Computed values

We ran LDA on Ba2AuSe2Br [R-3m] and found that its conduction-band effective mass is 0.51 m_e.
We ran PBEsol on ZrHfSi₂C₄ [P3m1] and found that its computed lowest direct bandgap is 0.797 eV.
When Pb₂KRbSb₂ [P3m1] is calculated with PET-MAD-S 1.6 (machine-learned potential), the bulk modulus B0 is 20 GPa.
We ran AM05 on NbBiO₄ [P1̄] and found that its computed lowest direct bandgap is 2.630 eV. Experimentally, NbBiO4 (P-1) has a band gap of 3.36 eV (powder, diffuse reflectance).
When PtTiGe [P4̄3m] is calculated with PET-OMat-S (machine-learned potential), the transverse elastic wave velocity in the polycrystal is 2.110 km/s and the θD from the mean sound velocity is 265.8 K.
We ran LDA on SrBaSe₂O₈ [P3̄m1] and found that its ΔHf is -1.89 eV/atom.
We ran PET-MAD-S 1.6+D3(BJ) (machine-learned potential) on VAuF₆ [R3̄] (fixed AgVF₆ cell) and found that its elastic tensor component C11 is 38.27 GPa, its elastic tensor component C12 is 34.70 GPa, its elastic tensor component C13 is 23.89 GPa, its elastic tensor component C33 is 27.14 GPa and its elastic tensor component C44 is -17.30 GPa.
We ran CHGNet 0.3.0 (machine-learned potential) on NbMn₂CuO₆ [R3] (remark: without LO-TO splitting) and found that its highest Γ-point phonon frequency is 612 cm-1.